Task: estimate the HISS result for calcium iridate (P6322, hexagonal).
Answer: volume 13.4 Å³/atom
In the lab, CaIrO3 (Cmcm) shows a volume of 11.30 Å³/atom (100 K, diffraction).

Task: estimate the PBEsol+DMFT result for Co2Ag2Ir3 (Cm, monoclinic) ((001) biaxial strain, ε = +0.8%).
Answer: largest lasting moment of a d shell in the paramagnet 1.008 μB, largest instantaneous moment of a d shell 1.688 μB and mass enhancement of the quasiparticles 1.866

Q: What does r2SCAN give for Nb2Pd3Ag (P4mm, tetragonal)?
A: The energy of formation is -0.20 eV/atom.

Task: estimate the HSE06 result for K3TeO3F3 (R3, rhombohedral) ((0001) biaxial strain, ε = -1.5%).
Answer: mean electron mass 0.68 m_e

Q: What does B3PW91 give for UO2Br (Cmcm, orthorhombic) (ε_[100] = +0.8%, uniaxial)?
A: The largest spin moment on one atom is 1.072 μB.

Task: estimate the MACE-MPA-0 (machine-learned potential) result for AlNb3 (Immm, orthorhombic).
Answer: lowest optical phonon at the zone centre (negative if imaginary) 103.9 cm⁻¹

Task: estimate the MACE-MPA-0 (machine-learned potential) result for Ca3Sc2HfO9 (P-3m1, trigonal).
Answer: volume 13.9 Å³/atom

Q: What does r2SCAN give for C3H9Br2IO (C2/c) (remark: doubtful: the k-points may have missed a band edge, or a crossing of bands)?
A: The mean electron mass is 2.07 m_e.